First-principles data

crystal	symmetry	case	lab value	functional	remark	result
LaThSc2Bi2Sb2	R-3m	(01-18) surface	-	r2SCAN	-	workfunction 3.66 eV
Mg1 O2 V1	P4mm	temperature: 300	-	Boltzmann equation in r2SCAN+U	-	mean relative phonon linewidth at 300 K (r2SCAN+U) 0.7 %
Be6 Ge1 O8	P$\bar{4}$2m	temperature: 300	-	Boltzmann equation in r2SCAN	-	directionally averaged lattice thermal conductivity κ$_L$ at 300 K from the r2SCAN phonon BTE 70.19 W m-1 K-1; minimum over directions of the r2SCAN lattice thermal conductivity (LTC) at 300 K 56.2 W m-1 K-1; r2SCAN Boltzmann-transport lattice thermal conductivity anisotropy (highest/lowest direction) at 300 K 1.37; r2SCAN BTE mode-averaged phonon linewidth normalized by frequency at 300 K 0.29 %; ratio of coherence conductivity κ$_c$ to total lattice thermal conductivity κ$_L$ at 300 K (BTE with the r2SCAN functional) 0.54 %
rutile germanium dioxide	-	-	GeO2 (P42/mnm): thermal conductivity 52.9 W/(m K) (film, 1100 nm, along c, 300 K, time-domain thermoreflectance)	Boltzmann equation in the hybrid HSE06	-	HSE06 BTE fraction of phonon thermal conductivity arising from intermode tunneling at 300 K 0.55 %; κ$_L$,max/κ$_L$,min (HSE06, 300 K) 1.6; HSE06 lattice thermal conductivity along the least conductive direction at 300 K 38.28 W m-1 K-1; mean relative phonon linewidth at 300 K (HSE06) 0.9 %; average lattice thermal conductivity at 300 K from the Boltzmann transport equation (HSE06) 46.46 W m-1 K-1
Bi1 Ca1 Hf1 Ni2 Sb1	P$\bar{4}$m2	-	-	r2SCAN	-	B$_0$ 93 GPa
HfIrAs	Pnma	-	-	r2SCAN+rVV10	-	cell volume per atom 16.2 Å³/atom
Ba3 Ga1 N3	Pnma	temperature: 300	-	Boltzmann equation in r2SCAN	-	directionally averaged lattice thermal conductivity κ$_L$ at 300 K from the r2SCAN phonon BTE 1.36 W m-1 K-1; minimum over directions of the lattice thermal conductivity κ$_l$ at 300 K from r2SCAN Boltzmann transport 0.96 W m-1 K-1; r2SCAN Boltzmann-transport lattice thermal conductivity anisotropy (highest/lowest direction) at 300 K 1.85; r2SCAN BTE mode-averaged phonon linewidth normalized by frequency at 300 K 4.48 %; ratio of coherence conductivity κ$_c$ to total lattice thermal conductivity κ$_L$ at 300 K (BTE with the r2SCAN functional) 19.96 %
lead bismuth oxyiodide	Cmcm	-	-	r2SCAN, on the structure from HSE06, of the electrons alone, at long wavelengths	-	n$_{r2SCAN}$ 2.480; r2SCAN birefringence 0.162
Fe4 Ni1 Rh1	P3m1	-	-	r2SCAN	-	formation enthalpy -0.09 eV atom⁻¹
lithium stannate	C2/m	-	-	r2SCAN+rVV10	-	net magnetic moment μ 0.00 Bohr magnetons per atom
Cu2 La3 O6	I4/mmm	-	-	r2SCAN	-	optical transmission window width above the lowest-energy plasmon 0.84 eV; width of the photon-energy interval showing hyperbolic behaviour 1.11 eV; metric chroma (C*) 10; CIE L* 45; a* -9; CIE b* -5
Ca1 O6 Sc4	Cmcm	-	-	r2SCAN	-	minimum plasma energy over polarizations 0.85 eV; ω$_p$,mid/ω$_p$,max (principal values) 0.86; solar absorptivity of a planar surface 48 %; visible light transmittance of a film 10 nm thick 89 %; Q$_{LSP}$ (−ε′/ε″) at 633 nm 1.75; spectral reflectance at 633 nm 72 %
Tl2PdAs2Se5	C2/c	-	-	r2SCAN+rVV10	-	crystal density 6.71 g/cc; E$_{hull}$ (compound itself excluded from the hull) 45 meV/atom; cohesion energy 3.15 eV atom⁻¹
TbCuGeH2	P63/mmc	-	-	PBEsol	-	cell volume per atom 11.5 Å³/atom
N6 Ta4 Ti1 (11$\bar{2}$2) surface	P6$_3$22	-	-	PBEsol	-	workfunction 4.25 eV
Li1 O2 Pr1	P2$_1$/c	-	-	r2SCAN	-	static dielectric constant used in the polaron calculation 16.9
HgZn2Te3	Imm2	wavelength: 670, thickness: 2500, diameter: 30, bias: 5, gap: HSE06, bands: semilocal, shift: 0.54	-	a photodiode's simulation (drift-diffusion from r2SCAN and HSE06, with an input set by hand)	with an input set by hand	bandwidth (BW) as a photodiode 15.99 GHz; quantum efficiency η at λ = 670 nm 100 %; product of 3 dB bandwidth and QE 15.94 GHz; photodiode saturation current density 2237.1 A/cm²
F3 Ge1 Rb1	R3m	-	-	r2SCAN	-	net magnetic moment μ 0.00 Bohr magnetons per atom
Au4 Cd3 Zn1	Im$\bar{3}$m	-	-	r2SCAN	-	formation enthalpy -0.18 eV atom⁻¹
La1 Nb1 O6 Te1	P$\bar{1}$	-	volume 14.45 Å³/atom (diffraction)	HSE06	-	cell volume per atom 14.5 Å³/atom
Cs2GeSbS4I	P21	-	-	r2SCAN+rVV10	-	formation enthalpy -0.96 eV atom⁻¹
Ge2 Ir3	P$\bar{3}$m1	-	-	r2SCAN	-	G 75 GPa; Young's modulus E 202 GPa
Cu1 Ge3 Ho2	P3m1	-	-	r2SCAN	4f moments left out	net magnetic moment μ 0.00 Bohr magnetons per atom
Cr2SiO5	I41/amd	(001) surface	-	r2SCAN	may be polar	γ$_{surf}$ 3.02 J m-2
Co2GaGe2	P-3m1	-	-	r2SCAN	-	crystal density 8.23 g/cc; E$_{hull}$ (compound itself excluded from the hull) 50 meV/atom; cohesion energy 4.08 eV atom⁻¹; total DOS at the Fermi energy 0.30 per eV per atom
Nd3 Sr1 Te4	R$\bar{3}$m	-	-	r2SCAN	4f moments left out	net magnetic moment μ 0.00 Bohr magnetons per atom
Cr2 O4 Sr1	Pnma	-	-	HSE06	-	theoretical lowest direct bandgap 4.50 eV
Cs1 Dy1 Sb2 Te5	Pnma	-	-	r2SCAN+rVV10	-	formation enthalpy -0.78 eV atom⁻¹
Cd4Se3S	I-42m	-	-	r2SCAN	-	cell volume per atom 27.9 Å³/atom
Cu2 Hg1 Se1 Si1 Te3	Cm	-	-	r2SCAN+rVV10	-	κ$_{ph}$,a (300 K, r2SCAN BTE) 1.84 W m-1 K-1; r2SCAN lattice thermal conductivity κ$_L$ in the b direction at 300 K from the phonon Boltzmann equation 1.79 W m-1 K-1; phonon thermal conductivity along the c axis at 300 K from r2SCAN Boltzmann transport calculations 1.62 W m-1 K-1; Λ at κ$_{cum}$/κ$_L$ = 0.5 (r2SCAN phonon BTE, 300 K) 52.3 nm; average LTC at 300 K excluding isotope scattering, from r2SCAN Boltzmann transport calculations 1.72 W m-1 K-1; relative weight of four-phonon processes in the scattering of heat-conducting phonons at 300 K (r2SCAN Boltzmann transport) 21.7 %
C3 Nb1 Ti2	P6$_3$/mmc	-	-	r2SCAN	-	cell volume per atom 10.5 Å³/atom
Nb2 V1	P$\bar{3}$m1	-	-	r2SCAN+D4	-	net magnetic moment μ 0.31 Bohr magnetons per atom